Calculated properties

| Compound | Space group | Case | observed | Functional | Remark | Result |
|---|---|---|---|---|---|---|
| tetragonal Tl2TaNbO6 | P4/mmm | uniaxial strain ε = +1% along [110] | - | DFT-r2SCAN | doubtful: it includes the strain energy of another functional's geometry | E_strained − E_unstrained -0.509 meV per atom |
| orthorhombic ZrTi7N4 | Amm2 | uniaxial [001] strain of -3%, laterally clamped | - | DFT-r2SCAN | - | electronic DOS in a window of about ±0.4 eV centered on the Fermi energy 0.461 states/eV per atom; E_strained − E_unstrained 15.85 meV per atom; uniaxial stress (tension positive) -13.85 GPa |
| orthorhombic HFeSe2 | Pnnm | +1% biaxial strain parallel to (001) | - | PET-OMat-S (machine-learned potential) | - | E_strained − E_unstrained 1.918 meV per atom; half-trace of the in-plane stress tensor (compression negative) 2.102 GPa |
| tetragonal HfSi5N8 | I-4 | - | - | PET-OMat-S+D3(BJ) (machine-learned potential) | - | formation enthalpy -1.17 eV/atom |
| rhombohedral Cd2STe | R3m | at 1.5 GPa | - | DFT-PBEsol | - | lattice parameter along the a axis 4.313 Å; c-axis length 42.47 Å; density 5.598 g cm⁻³; nearest-neighbor distance averaged over all atoms 2.602 Å; d_min(Te–first shell) 2.737 Å; longest Te–X distance (X = first-shell neighbor) 2.790 Å |
| cubic perovskite lead metastannate | Pm-3m | - | PbSnO3 (Fd-3m): band gap = 2.8 eV (powder, UV-vis diffuse reflectance) | B3LYP | - | calculated Eg^dir 4.448 eV |
| cubic TaSi3Ge4 | P-43m | - | - | revTPSS | - | formation enthalpy 0.47 eV/atom |
| trigonal Ge2Ga2Te5 | P-3m1 | +3% biaxial strain parallel to (0001) | - | r2SCAN+rVV10 | - | lattice parameter along the a axis 4.211 Å; c-axis length 16.24 Å; density 6.144 g cm⁻³; nearest-neighbor distance averaged over all atoms 2.849 Å; d_min(Te–first shell) 2.754 Å; longest Te–X distance (X = first-shell neighbor) 3.106 Å |